Simulation summary

| crystal | symmetry | system | method | remark | result | measured |
|---|---|---|---|---|---|---|
| wurtzite ZnS | P6₃mc | (101̄0) facet, slab thickness = 16.7 Å | PET-OMAD-S (machine-learned potential) | - | surface energy 0.5 J m-2 | - |
| CuPt-type In₀.₅Ga₀.₅As | - | (112̄0) facet, slab thickness = 4.2 Å | HSEsol | - | EA 3.5 eV | - |
| orthorhombic ordered Sn₀.₂₅Si₀.₅Ge₀.₂₅ | Fmm2 | - | PBE | - | Debye temperature from elastic constants 320.5 K | - |
| HfRe2 | P63/mmc | - | optB88-vdW | - | density of states N(E) averaged over approximately EF ± 0.4 eV 0.841 states/eV per atom | - |
| orthorhombic Sn₂NiPd | Pmn2₁ | (100) facet, slab thickness = 5.8 Å | PBEsol | - | density of states N(E) averaged over approximately EF ± 0.2 eV 0.574 states/eV per atom | - |
| orthorhombic AlBN₂ | Pmc2₁ | - | r2SCAN | - | a-axis length 2.824 Å; lattice parameter b 5.004 Å; c 4.553 Å; theoretical density 3.397 g/cm3; mean distance to the closest neighbouring atom 1.658 Å; smallest interatomic separation 1.556 Å | - |
| orthorhombic SrB₄S₇ | Pmn2₁ | - | PBEsol | - | a-axis length 13.06 Å; lattice parameter b 5.457 Å; c 5.261 Å | - |
| monoclinic ordered Hf₀.₅Zr₀.₅O₂ | P2₁ | - | PBE | - | mean atomic volume 11 Å³/atom | - |
| CrPtSb₂ | - | slab model of the (101̄0) surface, ≈7-Å-thick layer | LDA | - | magnetic moment 0.8 μ_B/atom | - |
| RhGe | - | slab model of the (100) surface, thickness of about 9 Å, with substitution of the outermost Ge by Sb | PBE | - | density of states N(E) averaged over approximately EF ± 0.2 eV 0.744 states/eV per atom | - |
| hexagonal diamond Si | P63/mmc | (10-10) surface, 16.7 Å film, hydrogen-capped | PBE0@PBE | doubtful: differences from other cells or methods may come from unequal k-meshes, smearings or other settings | calculated smallest direct gap 1.950 eV | bulk Si (phase not stated): smallest direct gap 3.4 eV (4.2 K, at the Γ point) |
| FeSb₃ skutterudite | - | Sn_Sb center, 1 out of 24 | PBEsol | - | a-axis length 9.049 Å; average of the 2 shortest interatomic distances from the doping site 2.474 Å; lattice volume change on a per-atom basis 0.221 % | - |
| 3R-MoSe2 | R3m | sheet, 2 layers | HSEsol | - | calculated smallest direct gap 2.054 eV | bulk MoSe2 (2H, P63/mmc): smallest direct gap 1.69 eV (single crystal, 77 K, A exciton series limit, E perpendicular to c, exciton absorption series) |
| monoclinic WHfO₄ | P2₁/c | (001) facet, slab thickness = 5.1 Å | PBE | - | EA 3.3 eV | - |
| TiNbCu2 | P2/m | (100) surface, 9.6 Å film | PBEsol | - | surface energy 2.4 J m-2 | - |
| wulfenite (PbMoO4) | I41/a | - | r2SCAN+rVV10 | - | mean atomic volume 15 Å³/atom | volume 14.88 Å³/atom (diffraction) |